Calculated properties

| Compound | Space group | Case | Theory | Computed band gap [eV] | expt. |
|---|---|---|---|---|---|
| GaN8ScY6 | C2/m | - | HSEsol | 1.22 | - |
| YScIn2N4 | Cm | - | PBE | 1.05 | - |
| rhombohedral IKO3 | R3m | relaxed from R3m | PBEsol+D3(BJ) | 1.42 | IKO3 (P1): optical gap 4.02 eV (single crystal, 298 K, optical absorption edge) |
| C4GeSi4Sn | P3m1 | - | LDA | 0.00 | - |
| InSbSe3 | C2/m | - | PBEsol+D3(BJ) | 0.00 | InSbSe3 (α, orthorhombic): band gap 1.1 eV |
| h-NSc | P63/mmc | - | GW (G0W0 from PBE) | 1.44 | NSc (Fm-3m): band gap 0.9 eV |
| CuAu-ordered Ga2PAs | P-4m2 | -1% biaxial strain in the (100) plane | PBE | 0.87 | unstrained Ga2PAs (alloy, F-43m): band gap 2.0 eV (300 K) |
| In2BAlSbAs3 | Cm | - | PBEsol | 0.00 | - |
| GeO4Sn | Cmmm | - | GW (G0W0 from PBEsol) | 2.13 | - |
| HgS | P63/mmc | - | r²SCAN+D4 | 0.00 | HgS (hexagonal, P3121): band gap 2.0 eV (300 K) |
| Cd3SSeTe | Imm2 | (001)-plane biaxial strain: +2% | HSE06@PBE | 1.20 | - |
| Be3HgO4 | Amm2 | - | HSEsol | 2.54 | - |
| CaO6PbTi2 | P4mm | - | GW (G0W0 from PBE) | 3.39 | - |
| HfTi2WO8 | Imm2 | - | PBEsol | 0.00 | - |
| AlGeNi6 | P4/mmm | - | PBE | 0.00 | - |
| CGe3 | Cm | - | HSE03 | 0.00 | - |
| GeO2Sn | I4mm | - | LDA | 0.48 | - |
| BCdNaO3 | C2/c | cell parameters taken from NaMgBO3 | HSE06@PBE | 4.89 | - |
| Ga4Se3S | P3m1 | - | r²SCAN+rVV10 | 1.36 | - |
| Ag3Au3Sn2 | Pmm2 | 10 GPa | revPBE | 0.00 | - |
| F8SnTi | - | two-dimensional structure, +1% in-plane biaxial strain | optB86b-vdW | 3.92 | - |
| VWCN | P3m1 | - | LDA | 0.00 | - |
| HfO5Sc2 | Cmc21 | uniaxial strain ε = -3.6% along [100] | PBEsol | 4.76 | - |
| Al3Cu3Rh2 | P-6m2 | - | PBEsol | 0.00 | - |
| Al4AsP2Sb | Pmm2 | uniaxial strain ε = +3% along [001] | PBE0@PBE | 1.57 | - |
| CsRb3Cl2Br2 | I4/mmm | - | HSE06@PBE | 5.56 | - |
| LuN3Sc2 | Immm | uniaxial strain ε = +1.6% along [001] | r²SCAN | 0.23 | - |
| Cr2VAs2I2 | C2/m | -2% biaxial strain in the (001) plane | PBEsol | 0.00 | - |
| TaMnB2 | Amm2 | - | optB88-vdW | 0.00 | - |
| AgAu2HfZr5 | Fmm2 | - | PBEsol | 0.00 | - |
| MgSnO2 | Imma | - | SCAN | 2.17 | - |
| GaNaSSe | - | two-dimensional structure, cell parameters taken from InGaSSe | PBE+SOC | 0.00 | - |